compound & symmetry & case & theory & remark & average volume per atom [A^3/atom] & observed \\
\hline
hexagonal Ba$_{4}$Co$_{3}$F$_{14}$ & P$\bar{6}$2m & - & PBE+U & - & 16.0 & - \\
tetragonal YNi$_{2}$Si$_{2}$ & I4/mmm & - & PBE & - & 15.0 & volume 14.97 Å³/atom (diffraction) \\
rhombohedral BiTe$_{3}$ & R3m & - & PBE+D3(BJ) & - & 32.4 & - \\
In4AlP5 & I-4 & - & PW91 & - & 25.6 & - \\
tetragonal manganese sulfide (MnS) & I$\bar{4}$m2 & - & PET-OMat-S (machine-learned potential) & doubtful & 22.6 & MnS (F-43m): volume 21.95 Å³/atom (diffraction) \\
trigonal W$_{2}$SSe$_{3}$ & P3m1 & +1.5% biaxial strain in the (0001) plane & PET-MAD-S 1.6+D3(BJ) (machine-learned potential) & - & 20.5 & - \\
Lu2CuGa8 & P4/mmm & - & PW91 & - & 18.3 & - \\
rhombohedral GaLu$_{3}$O$_{6}$ & R3 & - & r²SCAN & - & 12.5 & - \\
Ru2PtAg & P3m1 & -1.5% biaxial strain in the (0001) plane & r²SCAN & - & 14.6 & - \\
rock-salt indium arsenide & - & - & RPBE & - & 24.4 & InAs (F-43m): volume 27.79 Å³/atom (diffraction) \\
rhombohedral bismuth sulfide (Bi$_{2}$S$_{3}$) & R$\bar{3}$m & - & PET-MAD-S 1.6+D3(BJ) (machine-learned potential) & - & 25.9 & Bi2S3 (Pnma): volume 24.91 Å³/atom (diffraction) \\
trigonal In$_{2}$PAs & P3m1 & P3m1 order with 25% unlike pairs & PBEsol & - & 26.8 & - \\
hexagonal GaScN$_{2}$ & P$\bar{6}$m2 & - & PBEsol & - & 12.1 & - \\
CsCl-type LiAg & Pm$\bar{3}$m & - & r2SCAN+D3(BJ) & - & 14.9 & volume 15.90 Å³/atom (diffraction) \\
rutile SnO2 & P42/mnm & - & PBE & - & 13.0 & volume 11.91 Å³/atom (diffraction) \\
rock-salt silver bromide & - & - & PET-OMAD-S (machine-learned potential) & - & 22.9 & volume 24.04 Å³/atom (diffraction) \\
rhombohedral Mg$_{4}$Zn$_{3}$O$_{7}$ & R$\bar{3}$m & R-3m order with 43% unlike pairs & MACE-MPA-0 (machine-learned potential) & - & 9.9 & - \\
trigonal InGaN$_{2}$ & P3m1 & -1.5% biaxial strain in the (0001) plane & r²SCAN & - & 13.2 & - \\
1T-TiSe2 & P-3m1 & - & r2SCAN+rVV10 & - & 22.1 & volume 21.80 Å³/atom (diffraction) \\
CoCuAl2 & R3m & +3% biaxial strain in the (10-10) plane & PBE & - & 13.8 & - \\
trigonal CdZnTe$_{2}$ & P3m1 & at 3 GPa & bond-order (force field) & - & 28.8 & - \\
tetragonal cupric oxide (CuO) & P4$_{2}$/mmc & +3% biaxial strain in the (001) plane & LDA & - & 10.9 & unstrained CuO (C2/c): volume 10.13 Å³/atom (diffraction) \\
Sr2MgWO6 & Fm-3m & - & PBEsol & - & 12.2 & - \\
monoclinic NbVO$_{5}$ & Cm & +0.8% biaxial strain in the (001) plane & PBEsol & - & 13.1 & - \\
FePtNi & P3m1 & -0.8% biaxial strain in the (11-20) plane & MACE-MPA-0 (machine-learned potential) & - & 13.1 & - \\
orthorhombic PbSnSSe & Amm2 & at 6 GPa & r²SCAN & - & 23.9 & - \\
hexagonal Ba$_{2}$CuS$_{3}$ & P$\bar{6}$ & - & PBE & - & 35.5 & - \\
CsVBr3 & P63/mmc & - & PET-OMat-S+D3(BJ) (machine-learned potential) & - & 31.5 & volume 31.36 Å³/atom (diffraction) \\
ZrFe6Si6 & P6/mmm & - & PBE & doubtful & 12.5 & - \\
LiCoSc2 & Fm-3m & - & WC & - & 16.1 & - \\
orthorhombic Li$_{12}$Mn$_{4}$SO$_{11}$ & Amm2 & - & PET-OMat-S (machine-learned potential) & not the ground state & 11.1 & - \\
rhombohedral In$_{4}$C$_{2}$Ge & R3m & - & LDA & - & 19.6 & - \\